{"compound": "SrMgF4", "space_group": "P21", "method": "PBE0", "lattice constant a [Å]": 7.558, "lattice constant b [Å]": 16.916, "lattice constant c [Å]": 7.817, "cell angle β [degrees]": 104.90}
{"compound": "LiSn2As2", "space_group": "R-3m", "method": "RPBE", "lattice constant a [Å]": 4.076, "lattice constant c [Å]": 26.240}
{"compound": "orthorhombic YFeO3", "space_group": "Pnma", "method": "r2SCANh", "lattice constant a [Å]": 5.585, "lattice constant b [Å]": 7.591, "lattice constant c [Å]": 5.266, "experiment": "a = 5.591, b = 7.605, c = 5.283 Å (orthorhombic perovskite, 300 K, Pnma setting, powder XRD, on the paper's own axes)"}
{"compound": "Na2MnGe2Se6", "space_group": "I4/mcm", "method": "B3LYP", "lattice constant a [Å]": 8.241, "lattice constant c [Å]": 19.553, "experiment": "a = 7.772, c = 19.077 Å (153 K, diffraction)"}